DFT results

DFT (LDA) run on cubic hafnium(IV) oxide finished: theoretical lowest direct bandgap = 3.696 eV; vs observed: HfO2 (monoclinic, P21/c): smallest direct gap = 5.61 eV (powder, 300 K, diffuse reflectance)
PET-OMat-S (machine-learned potential) run on tetragonal InBP2 (P-4m2) (remark: without LO-TO splitting) finished: top zone-centre optical mode = 619 cm-1
rVV10 run on WMoS4 (P-6m2) (remark: without LO-TO splitting) finished: top zone-centre optical mode = 444 cm-1
DFT-r2SCAN run on LiPdGaF6 (P-31c), +1% biaxial strain in the (0001) plane finished: unit-cell edge length a = 5.116 Å, unit cell dimension c = 9.055 Å, density = 4.806 g/cm^3, mean distance to the closest neighbouring atom = 1.946 Å, shortest Li nearest-neighbour distance = 2.001 Å, longest Li–X distance (X = first-shell neighbor) = 2.001 Å; vs observed: unstrained LiPdGaF6 (P-31c): a = 5.057, c = 9.237 Å (single crystal, single-crystal four-circle diffractometry)
r2SCAN+rVV10 run on trigonal Sn2VS6 (P-3m1), uniaxial strain ∥ [0001]: +3%, transverse dimensions constant finished: net spin moment = 0.1 Bohr magnetons per atom
SevenNet-l3i5 (machine-learned potential) run on Ti2TaAl3 (P4/mmm) finished: bulk modulus K = 125 GPa
DFT-PBEsol run on monoclinic ScLiAs2O7 (C2) finished: theoretical lowest direct bandgap = 3.549 eV
PET-OMat-S+D3(BJ) (machine-learned potential) run on hexagonal AlB2N2P (P-6m2) finished: formation enthalpy = -0.2 eV atom⁻¹
PBE+U run on orthorhombic Co2Ba2O5 (Ima2) finished: net spin moment = 0.1 Bohr magnetons per atom
PET-OMat-S (machine-learned potential) run on tetragonal BiAg2SrP (I4mm) finished: frequency of the lowest Γ-point optical mode (negative values denote imaginary frequencies) = 59.05 cm-1
MACE-MPA-0 (machine-learned potential) run on monoclinic CoMn2Li2O8 (C2/m) finished: V/N = 11 Å³/atom
HSE06@PBE run on WMoTe4, free-standing 2D crystal, biaxially strained in plane by -1.5% finished: ionization potential = 4.8 eV
PBE+U run on triclinic Cr8NiFe3O16 (P1) finished: net spin moment = 0.4 Bohr magnetons per atom
GW (G0W0 from PBE) run on GaAlAsSb (P3m1) finished: theoretical lowest direct bandgap = 0.828 eV
rev-vdW-DF2 run on cubic MoCl6 (Im-3m) finished: V/N = 34 Å³/atom
DFT-r2SCAN run on rhombohedral Fe2BiTiO6 (R3) finished: electronic DOS in a window of about ±0.2 eV centered on the Fermi energy = 0.699 states/eV per atom, maximum spin magnetic moment on a single atom = 3.788 Bohr magnetons